Calculated properties

Bi2RuTiO6 in R-3m, at 6 GPa by HSEsol => computed band gap 0.65 eV
MnCo3 in P63/mmc by hybrid DFT (HSE06) => computed band gap 0.00 eV
C14H24N2NiO15P4 in C2/c, at 1.5 GPa by hybrid DFT (HSE06) => computed band gap 4.05 eV
TeAsI in P21/m, +1.2% biaxial strain in the (100) plane by HSE06+D3 => computed band gap 1.30 eV
tantalum arsenide in I41md by DFT (r2SCAN) => computed band gap 0.00 eV
NpAsTe in P4/nmm, +1% uniaxial strain along [001] by DFT (LDA) => computed band gap 0.00 eV
K2HfClBr5 in I4mm, on the lattice of Rb2HfClBr5 by DFT (r2SCAN) => computed band gap 3.59 eV
Ca3Sc3Sn2TaO14 in P321 by hybrid DFT (HSE06) => computed band gap 4.70 eV
Ba2BiTaO6 in C2/m by DFT-PBEsol => computed band gap 2.31 eV [experiment: Ba2BiTaO6 (R-3): band gap = 3.2 eV (film, 40 nm, optical absorption)]
Mg2Pb3S3Se2 in Imm2, at 6 GPa by DFT-PBEsol => computed band gap 0.33 eV
Y2FeC2 in C2/m by PBEsol+DMFT => computed band gap 0.00 eV
NaCu2InTiSe4 in P-42m, on the lattice of Cu2AgInTiSe4 by TPSS => computed band gap 1.32 eV
SnY4S7 in P-3m1, on the lattice of SnBi4S7 by hybrid DFT (HSE06) => computed band gap 2.10 eV
Cd2Pb3Sn3S8 in Pmm2 by hybrid DFT (HSE06) => computed band gap 0.17 eV
Ag2IrCl6 in R-3 by HSE06+D3(BJ) => computed band gap 0.00 eV
Ni6AgCu in C2/m by hybrid DFT (HSE06) => computed band gap 0.00 eV
C4H6AuF6N2P in Pa-3, +1% uniaxial strain along [110] by HSE06+D3(BJ) (remark: doubtful: the cells may differ in a second way, such as a distortion that only some of them made, so their differences needn't come from the stated change) => computed band gap 5.87 eV
GaAlO3 in P2/m by SCAN0 => computed band gap 5.20 eV [experiment: GaAlO3 (alloy, R-3c): band gap = 6.45 eV (film, XPS energy-loss onset)]
In3AlNAs3 in P3m1 by r2SCANh => computed band gap 0.22 eV
AlOCl, sheet, on the lattice of VOCl by HSEsol => computed band gap 6.75 eV
Hf5Fe4Ga in P4/mmm by HISS => computed band gap 0.00 eV
MnP-type ZrTe in Pnma, +3% shear strain between [010] and [001] by hybrid DFT (HSE06) => computed band gap 0.00 eV
SnGe3Pb6 in Imm2 by hybrid DFT (HSE06) => computed band gap 0.00 eV
Ga2Sb2NP3 in P3m1 by TASK => computed band gap 0.00 eV
Hf5Zn3 in P4/mmm, -3% biaxial strain in the (001) plane by hybrid DFT (HSE06) => computed band gap 0.00 eV
P4Te3S3 in Cm by HSE06+D3(BJ) => computed band gap 0.67 eV
PbSnO3 in R-3, on the lattice of CaSnO3 by GLLB-SC => computed band gap 3.51 eV [experiment: unstrained PbSnO3 (Fd-3m): band gap = 2.8 eV (powder, UV-vis diffuse reflectance)]
MnFe5CoGe in P2/m, +3% biaxial strain in the (100) plane by HISS => computed band gap 0.00 eV
Cd2SnSTeSe in Cmcm, on the lattice of Pb2SnSTeSe by DFT-PBEsol => computed band gap 0.00 eV
Ni2PdSn4 in R-3m by DFT-PBEsol => computed band gap 0.00 eV
trigonal barium disilicide, -2% uniaxial strain along [1-100] by hybrid DFT (HSE06) => computed band gap 0.00 eV [experiment: unstrained BaSi2 (orthorhombic BaSi2 type, Pnma): band gap = 1.3 eV (300 K, indirect)]
C14H4Te12 in P21 by r2SCAN+D4 => computed band gap 0.80 eV